Experiment gives ZrO2 (P21/c) a volume of 11.88 Å³/atom (diffraction). According to GGA-PBE, anatase-type ZrO2 (I41/amd) has a volume of 14.6 Å³/atom. At the PBE+U level, ReMn2AlO6 (R3) shows a volume of 10.7 Å³/atom. As measured, unstrained Li3PO4 (Pmn21) has a volume of 9.72 Å³/atom (diffraction). At the GGA-PBE level, beta-Li<sub>3</sub>PO<sub>4</sub> (Pmn2<sub>1</sub>) (under uniaxial strain of +1.6% in the [001] direction) shows a volume of 10.0 Å³/atom. At the PET-MAD-S 1.6 (machine-learned potential) level, TiW<sub>3</sub> (P2/m) (under uniaxial strain of +1.5% in the [001] direction) shows a volume of 16.1 Å³/atom. According to LDA, NiAgCu2 (I-4m2) (-2.4% uniaxial strain along [110]) has a volume of 11.9 Å³/atom. According to GGA-PBE, Sc<sub>2</sub>InN<sub>3</sub> (C2/m) has a volume of 12.1 Å³/atom. In the lab, CO2 (Pa-3) shows a volume of 14.82 Å³/atom (150 K, diffraction). At the GGA-PBEsol level, CO<sub>2</sub> (P6<sub>3</sub>/mmc) shows a volume of 10.5 Å³/atom. At the MACE-MPA-0 (machine-learned potential) level, K<sub>3</sub>CoF<sub>6</sub> (Fm-3m) (under biaxial strain of +1.5% in the (001) plane) shows a volume of 18.1 Å³/atom. When unstrained RuSe2 (Pa-3) is measured, the volume is 17.42 Å³/atom (diffraction). At the GGA-PBEsol level, RuSe<sub>2</sub> (Pnnm) (under uniaxial strain of -1.6% in the [010] direction) shows a volume of 17.8 Å³/atom. Experiment gives unstrained BaSnO3 (Pm-3m) a volume of 13.87 Å³/atom (diffraction). According to GGA-PBEsol, cubic BaSnO<sub>3</sub> (Pm-3m) (under uniaxial strain of +1% in the [001] direction) has a volume of 14.1 Å³/atom. According to GGA-PBE, Ni5Ge3 (Cmmm) has a volume of 12.2 Å³/atom. According to PET-OMAD-S (machine-learned potential), ordered TaSi<sub>0.75</sub>Ge<sub>0.25</sub> (Cmmm) has a volume of 15.7 Å³/atom.